DFT results

DFT-r2SCAN predicts that a (110)-oriented surface of CuNiRu (space group I4mm) (t_film = 3.7 Å) has a work function φ of 4.86 eV. DFT-PBEsol gives a (11-20)-oriented surface of BaCaF4 (space group R-3m) (t_film = 4.1 Å) an average nearest-neighbor distance ⟨dNN⟩ of 2.300 angstrom, an extent of the slab's atomic coordinates along the surface normal of 2.311 angstrom and a shortest interatomic contact of 2.247 angstrom. MACE-MPA-0 (machine-learned potential) predicts that a (11-20)-oriented surface of zinc telluride (space group P6422) (t_film = 7.8 Å) has a γ_surf of 0.44 J/m2. In experiments on ZnTe (F-43m), the surface energy is 0.56 J/m² ((110) face, fracture energy, fracture experiments). PET-OMat-S (machine-learned potential) gives a (100)-oriented surface of Ge2Rh2Y (space group I4/mmm) (t_film = 6.1 Å) a γ_surf of 1.52 J/m2. LDA (VWN) predicts that the (110) surface of TaWMo2 (space group Fm-3m) (9.0 Å film) (remark: doubtful) has a density of states within about 0.2 eV of the Fermi energy of 0.693 states/eV per atom. PET-MAD-S 1.6 (machine-learned potential) gives Al3Ga2InP6 (space group Cm) a heat of formation of -0.59 eV atom⁻¹. rev-vdW-DF2 predicts that a (100)-oriented surface of Ge2Si2TaTi (space group C2) (t_film = 6.4 Å) has a density of states within about 0.2 eV of the Fermi energy of 0.536 states/eV per atom. DFT-PBEsol predicts that the (11-20) surface of Cs2GeCS (space group P-6m2) (7.1 Å film) has a density of states within about 0.2 eV of the Fermi energy of 0.863 states/eV per atom. DFT-PBEsol gives AlB2-type yttrium diboride (space group P6/mmm) a density of states within about 0.2 eV of the Fermi energy of 0.326 states/eV per atom and an average band velocity magnitude at EF of 6.103 10⁵ m/s. DFT-PBEsol predicts that substitutional bismuth on the silicon site in CdO7Si2Sn (space group C2) (1 of 6 replaced) has a net magnetic moment of the simulation cell (spin only) of 0.925 μB and a maximum local spin moment of 0.208 μB. DFT-PBEsol gives a (100)-oriented surface of Cu3KS2 (space group C2/m) (t_film = 19.8 Å) an ionization energy of 3.46 eV. PBE+D3(BJ) gives substitutional antimony on the cadmium site (site 1 of 4) in Cd4Se3Te (space group Cm) (6.25% Sb-doped) (remark: doubtful: the moment doesn't fit the electron count, so bands are partly filled on this k-mesh) a net magnetic moment of the simulation cell (spin only) of 0.778 μB and a maximum local spin moment of 0.579 μB. DFT-PBE gives CN2Ta6 (space group P-31m) a density of states within about 0.4 eV of the Fermi energy of 0.329 states/eV per atom. HSE06@PBE predicts that hexagonal H3O3Y (space group P63/m) has a calculated energy band gap of 5.73 eV. PBE0@PBE predicts that substitutional nitrogen on the oxygen site (site 5 of 8) in silicon(IV) oxide (space group P1) (12.5% N-doped) has a calculated widest gap in the density of states around EF of 3.973 eV, a calculated energy separation between the highest filled and lowest empty states of 2.795 eV, a net magnetic moment of the simulation cell (spin only) of 1 μB and a maximum local spin moment of 0.278 μB. As measured, undoped SiO2 (phase not stated) has a band gap of 9.0 eV (indirect). HSE06@PBE predicts that a (100)-oriented surface of LiRbS (space group P4/nmm) (t_film = 10.9 Å) has a calculated energy band gap of 3.19 eV. DFT-r2SCAN predicts that Sn substituting for Bi in a sheet of BiSbTe3 (1 in 4) (remark: doubtful: it includes the strain energy of another functional's geometry) has an energy of substitution of 0.37 eV. DFT-PBEsol predicts that AuCu2Sn3 (space group Cm) (remark: doubtful: it includes the strain energy of another functional's geometry) has a heat of formation of -0.11 eV atom⁻¹. PET-OMat-S (machine-learned potential) gives a (010)-oriented surface of Fe2GaN3 (space group Imm2) (t_film = 14.2 Å) a γ_surf of 1.52 J/m2. PBE+D3(BJ) gives As3GaIn2 (space group P3m1) (remark: doubtful: it includes the strain energy of another functional's geometry) a heat of formation of -0.20 eV atom⁻¹. DFT-PBE predicts that CdGeLi2O4 (space group C2221) has a lattice constant a of 7.688 angstrom, a cell parameter along the b axis of 8.203 angstrom, a c of 6.532 angstrom, a calculated density of 4.239 g cm⁻³, an average nearest-neighbor distance ⟨dNN⟩ of 1.883 angstrom and an average nearest-neighbor distance around Ge (CN = 4) of 1.787 angstrom. r2SCAN0 gives perovskite potassium trifluoromagnesate a calculated energy band gap of 11.01 eV. optB88-vdW gives a (010) film of CoFe (≈10-Å-thick layer, film plane {110} in the underlying cubic frame, outermost Fe exchanged for Ru) a work function φ of 5.32 eV. DFT-r2SCAN gives a (100)-oriented surface of GaIn4Sb5 (space group I-4m2) (t_film = 4.6 Å) an electron affinity χ of 3.99 eV. PBE+D3(BJ) gives a neutral Se vacancy (site 2 of 5) in Pt4S3Se5 (space group P3m1) (36-atom cell, from the pure elements) an energy of formation of 1.97 eV. DFT-PBE gives Fe2LaP2 (space group I4/mmm) a density of states within about 0.2 eV of the Fermi energy of 0.697 states/eV per atom. DFT-PBEsol predicts that a (100)-oriented surface of In2NP (space group Pmn21) (t_film = 5.7 Å) has a calculated energy band gap of 0.67 eV. DFT (LDA) gives HfO6Sr2Ti (space group I4/m) (remark: without LO-TO splitting) a maximum zone-center phonon frequency (no LO-TO splitting) of 842 cm^-1. rev-vdW-DF2 gives a sheet of Ga2SeTe (space group P63mc) (1-layer) (remark: doubtful) an electron affinity χ of 4.48 eV. SCAN gives substitutional sulfur on the chlorine site in lithium chloride (space group R-3m) (6.25% S doping, +1% biaxial strain in the (111) plane) a net magnetic moment of the simulation cell (spin only) of 1 μB and a maximum local spin moment of 0.435 μB. DFT-PBEsol gives the (0001) surface of corundum V2O3 (space group R-3c) (7.1 Å film) a γ_surf of 1.87 J/m2. MACE-MPA-0 (machine-learned potential) gives MnP-type NiSi (space group Pnma) an average volume per atom of 12.1 A^3/atom. Experimentally, it has a volume of 12.15 Å³/atom (diffraction).